compound  space group  case  functional  remark  result  expt.
BaCaSb<sub>4</sub>  Pm, #6  -  PBE  -  N(E) within ~0.4 eV of E<sub>F</sub> 0.280 states/eV per atom  -
AuPd  P4/nmm, #129  (100) face, t<sub>film</sub> = 8.6 Å  LDA  doubtful: it includes the strain energy of another functional's geometry  γ<sub>surf</sub> 1.87 J m-2  -
AsBrZn<sub>2</sub>  R3m, #160  -  PET-OMAD-S+D3(BJ) (machine-learned potential)  without LO-TO splitting  highest phonon wavenumber at q = 0 (without LO–TO splitting) 284 cm-1  -
AgBr<sub>2</sub>Cu  R3m, #160  -  PBE  -  hole conductivity effective mass (directional harmonic mean) 0.515 m_0; polycrystalline shear modulus in the Voigt-Reuss-Hill approximation 4.79 GPa; Young's modulus E in the Hill approximation 13.71 GPa; elastic stiffness constant C<sub>11</sub> 38.71 GPa; elastic stiffness constant C<sub>12</sub> 27.00 GPa  -
MgMn2O4  I41/a  N substituting for O, 12.5% N  r²SCAN  not the ground state; doubtful: the cell's symmetry or starting geometry may have kept it from a lower structure  highest spin magnetic moment among all atomic sites 3.784 Bohr magnetons  -
Al<sub>2</sub>CS  R3m, #160  -  LDA  doubtful: it includes the strain energy of another functional's geometry  E<sub>form</sub> -0.50 eV/atom  -
KO<sub>3</sub>Sn  P4mm, #99  -  PBE+D3  doubtful  N(E) within ~0.4 eV of E<sub>F</sub> 0.758 states/eV per atom  -
Ga<sub>4</sub>SSe<sub>3</sub>  -  Cd replacing Ga (Cd<sub>Ga</sub>) (site 4 of 4) in a sheet, 1 of 16 replaced  PBEsol  -  lattice constant a 3.746 Å; cell length b 6.491 Å; vertical height h between the lowest and highest atoms 4.863 Å; average nearest-neighbor distance at the 4-coordinate dopant site 2.597 Å; areal strain based on area per atom 1.875 %  -
CNTaTi  R3m, #160  -  AM05  -  N(E) within ~0.4 eV of E<sub>F</sub> 0.325 states/eV per atom  -
manganese monoselenide (MnSe)  -  (001)-oriented film, roughly 8 angstroms thick  PW91  not the ground state  computed energy gap 0.00 eV  -
fcc nickel  -  (111) face, t<sub>film</sub> = 10.2 Å  PBE  -  N(E) within ~0.2 eV of E<sub>F</sub> 1.790 states/eV per atom; near-E<sub>F</sub> spin polarization -80.83 %; highest spin magnetic moment among all atomic sites 0.674 Bohr magnetons  -
SeTeW  P-3m1, #164  atomically thin sheet, thickness of 4 layers  LDA  -  conduction band minimum below the vacuum level 3.71 eV  -
O<sub>5</sub>SbTa  Amm2, #38  neutral vacant O site (Va<sub>O</sub>) (next to 2 Sb), 28-atom simulation cell  HSE06@PBE  -  computed largest E<sub>g</sub> near the Fermi energy 2.427 eV; computed E<sub>LUMO</sub> − E<sub>HOMO</sub> 2.427 eV  -
wurtzite InN  P63mc  -  MACE-MPA-0+D3(BJ) (machine-learned potential)  -  average volume per atom 15.8 Å^3/atom  volume = 15.39 Å³/atom (diffraction)
GeHgSb<sub>2</sub>  R3m, #160  Sn replacing Sb (Sn<sub>Sb</sub>) (next to 3 Ge and 1 Hg), 1 of 14 replaced  LDA  -  N(E) within ~0.4 eV of E<sub>F</sub> 0.335 states/eV per atom  -
Al<sub>2</sub>As<sub>2</sub>Ga<sub>3</sub>InN<sub>4</sub>  P1, #1  -  rSCAN  doubtful: it includes the strain energy of another functional's geometry  enthalpy of mixing ΔH<sub>mix</sub> from the P31m end members Al<sub>2</sub>InGa<sub>3</sub>As<sub>6</sub> and Al<sub>2</sub>InGa<sub>3</sub>N<sub>6</sub> 178.4 meV atom⁻¹  -